Calculated properties

Task: estimate the DFT-PBEsol result for orthorhombic SnGe₂SiO₈ (No. 71).
Answer: cell volume per atom 10 Å³/atom

Task: estimate the DFT-PBEsol result for trigonal SrZn₂F₆ (No. 162) (+1% uniaxial strain along [1-100]).
Answer: cell volume per atom 14 Å³/atom

Task: estimate the DFT-HSE06 result for monoclinic CaAsN (No. 11).
Answer: cell volume per atom 18 Å³/atom

Q: What does DFT-PBEsol give for Be2Zn2TeS3 (Cm)?
A: The cell volume per atom is 18 Å³/atom.

Task: estimate the DFT (LDA) result for CdPb3Se3Te (R3m).
Answer: cell volume per atom 30 Å³/atom

Task: estimate the DFT-PBEsol result for orthorhombic CoNi₃Cu₂Sn₂ (No. 69) (at 3 GPa).
Answer: cell volume per atom 13 Å³/atom

Q: What does PET-OMat-S (machine-learned potential) give for Hg3SSe2 (P3m1) (at 4 GPa)?
A: The cell volume per atom is 27 Å³/atom.

Q: What does r2SCAN+SOC give for hexagonal Ti₃C₂Ge (No. 194) (+1.6% biaxial strain in the (0001) plane)?
A: The cell volume per atom is 13 Å³/atom.

Task: estimate the DFT-PBEsol result for hexagonal InPbSb (No. 186).
Answer: cell volume per atom 30 Å³/atom

Q: What does DFT (LDA) give for triclinic GaSe₂ (No. 1)?
A: The cell volume per atom is 23 Å³/atom.

Task: estimate the DFT-PBEsol result for tetragonal ordered In₀.₇₅Ga₀.₂₅N (No. 121).
Answer: cell volume per atom 14 Å³/atom

Task: estimate the HSE03 result for tetragonal SrPd₂Si₂ (No. 139).
Answer: cell volume per atom 18 Å³/atom

Task: estimate the DFT (LDA) result for delafossite CuAlO₂ (No. 166) (+1% biaxial strain in the (10-10) plane).
Answer: cell volume per atom 10 Å³/atom
In experiments on unstrained CuAlO2 (R-3m), the volume is 10.04 Å³/atom (diffraction).

Q: What does DFT-PBEsol give for K2Li2SeTe (P4mm)?
A: The cell volume per atom is 26 Å³/atom.

Q: What does N12 give for Cu2SnSiO6 (Pmm2) (remark: not the ground state)?
A: The cell volume per atom is 13 Å³/atom.

Task: estimate the DFT-PBEsol result for monoclinic HgIn₂PbCl₄ (No. 12).
Answer: cell volume per atom 28 Å³/atom

Q: What does DFT-r2SCAN give for orthorhombic Al₂NP (No. 31)?
A: The cell volume per atom is 15 Å³/atom.

Task: estimate the DFT-PBEsol result for cubic NbO (No. 221) (+3% biaxial strain in the (110) plane).
Answer: cell volume per atom 13 Å³/atom
Experimentally, unstrained NbO (Pm-3m) has a volume of 12.44 Å³/atom (diffraction).

Task: estimate the DFT (LDA) result for rhombohedral Sc₂SbAsO₆ (No. 160) (-1.6% biaxial strain in the (10-10) plane).
Answer: cell volume per atom 14 Å³/atom

Q: What does DFT-PBEsol give for tetragonal ordered Hf₀.₅Zr₁.₅Au (No. 99)?
A: The cell volume per atom is 20 Å³/atom.

Q: What does PET-OMAD-S (machine-learned potential) give for In2AlAs2Sb (Cm)?
A: The cell volume per atom is 28 Å³/atom.

Q: What does DFT-r2SCAN give for cubic IrIn (No. 221)?
A: The cell volume per atom is 17 Å³/atom.

Q: What does HSE06+D3(BJ) give for monoclinic Sb₂Se₂Te (No. 12)?
A: The cell volume per atom is 27 Å³/atom.
Measurements on Sb2Se2Te (R3m) find a volume of 28.79 Å³/atom (diffraction).

Task: estimate the r2SCAN+rVV10 result for orthorhombic TiMnIrNi (No. 47) (remark: not the ground state).
Answer: cell volume per atom 13 Å³/atom